DFT results

PBEsol predicts that MnFeC2O6 (R-3) (remark: not the ground state) has a maximum spin magnetic moment on a single atom of 4.158 Bohr magnetons.
r2SCAN predicts that CaCrF4 (I4/mcm) has a maximum spin magnetic moment on a single atom of 3.744 Bohr magnetons.
PBE gives the point defect W_Ta (site 1 of 2) in LaYTa2O8 (P2) (1 in every 4 substituted) (remark: doubtful) a maximum spin magnetic moment on a single atom of 0.335 Bohr magnetons.
r2SCAN predicts that CrF3 (R-3c) has a maximum spin magnetic moment on a single atom of 2.432 Bohr magnetons. As measured, it has an ordered moment of 3 μB (for Cr, 4.2 K).
PBEsol gives Na2CeYSe4 (C2/m) a maximum spin magnetic moment on a single atom of 0.921 Bohr magnetons.
LDA gives MnCl3 (P3_212) (remark: not the ground state) a maximum spin magnetic moment on a single atom of 3.955 Bohr magnetons.
PBEsol gives HgMnO3 (Pm-3m) a maximum spin magnetic moment on a single atom of 2.508 Bohr magnetons.
WC gives LiCo3O6 (C2/m) a maximum spin magnetic moment on a single atom of 0.539 Bohr magnetons.
PBE+U gives AgMnPO4 (P-1) a maximum spin magnetic moment on a single atom of 4.663 Bohr magnetons.
PBEsol gives the point defect F_i^{×} in Ge3N4 (I-43d) (supercell size: 28 atoms) a maximum spin magnetic moment on a single atom of 0.090 Bohr magnetons.
rev-vdW-DF2 predicts that FeGaCl6 (R3) (remark: doubtful: the run may have ended in a false, metastable or unconverged electronic or spin state) has a maximum spin magnetic moment on a single atom of 0.936 Bohr magnetons.
r2SCAN predicts that CaFe2Si4O12 (C2) (remark: not the ground state) has a maximum spin magnetic moment on a single atom of 3.986 Bohr magnetons.
RPBE gives Ti2MnCo (P4/mmm) a maximum spin magnetic moment on a single atom of 0.353 Bohr magnetons.
PBEsol predicts that MnNiF4 (Cmmm) has a maximum spin magnetic moment on a single atom of 4.423 Bohr magnetons.
PW91 gives wolframite-type MnWO4 a maximum spin magnetic moment on a single atom of 4.223 Bohr magnetons. In the lab, it shows an ordered moment of 4.42 μB (for Mn).
PBE gives the point defect V_Zn^{×} (site 2 of 2) in MgZnTe2 (P3m1) (supercell size: 32 atoms) a maximum spin magnetic moment on a single atom of 0.017 Bohr magnetons.
WC gives K6MnO4 (P6_3mc) a maximum spin magnetic moment on a single atom of 4.087 Bohr magnetons.
PBEsol gives the point defect Mg_Al in wurtzite AlN (doped at 1 in 18, biaxially strained by -0.5% in the (0001) plane) a maximum spin magnetic moment on a single atom of 0.122 Bohr magnetons.
r2SCAN gives a substitutional vanadium impurity at the titanium site in ZrTiO4 (C2/m) (1 in every 6 substituted) (remark: doubtful) a maximum spin magnetic moment on a single atom of 0.708 Bohr magnetons.
PBE predicts that the inverse Heusler Mn2CoAl(110) surface (4.0 Å thick film) has a maximum spin magnetic moment on a single atom of 3.944 Bohr magnetons.
rSCAN gives the point defect Bi_Sn in SnSiC2 (P6_3mc) (12.5% Bi substitution) a maximum spin magnetic moment on a single atom of 0.174 Bohr magnetons.
revPBE+D3(BJ) predicts that the point defect V_Si^{×} (site 3 of 3) in Ge3Si3N8 (Pm) (supercell size: 28 atoms) has a maximum spin magnetic moment on a single atom of 0.587 Bohr magnetons.
PBE gives Sr2FeO3F (P4/nmm) a maximum spin magnetic moment on a single atom of 3.530 Bohr magnetons.
r2SCAN gives NiCO3 (R-3c) a maximum spin magnetic moment on a single atom of 1.681 Bohr magnetons. Measurements on NiCO3 (R-3c) find an ordered moment of 1.9 μB (for Ni, at 4.5 K, by neutron diffraction, on a powder).
HSEsol predicts that the point defect V_Se^{×} in HfSSe (P-3m1) (supercell size: 24 atoms) has a maximum spin magnetic moment on a single atom of 0.066 Bohr magnetons.
rev-vdW-DF2 gives VZr2NbO8 (I-4) a maximum spin magnetic moment on a single atom of 1.747 Bohr magnetons.
LDA predicts that the point defect As_Al^{×} in Ga5AlAs6 (R3) (supercell size: 48 atoms) has a maximum spin magnetic moment on a single atom of 0.000 Bohr magnetons.
LDA predicts that NiGa2S4 (C2/m) has a maximum spin magnetic moment on a single atom of 0.821 Bohr magnetons.
PBEsol predicts that the point defect In_Ti in Sr2HfTiO6 (I4/m) (1 in every 4 substituted) has a maximum spin magnetic moment on a single atom of 0.090 Bohr magnetons.
rev-vdW-DF2 gives the point defect C_N (site 1 of 2) in BN (P-6m2) (1 in every 18 substituted) a maximum spin magnetic moment on a single atom of 0.270 Bohr magnetons.
r2SCAN+D3(BJ) predicts that the point defect Ge_Mg^{×} in MgGeN2 (P3m1) (supercell size: 36 atoms) has a maximum spin magnetic moment on a single atom of 0.000 Bohr magnetons.
HSE06 gives Fe2O3 (R-3c) a maximum spin magnetic moment on a single atom of 0.892 Bohr magnetons. When Fe2O3 (α, R-3c) is measured, the ordered moment is 4.9 μB (for Fe).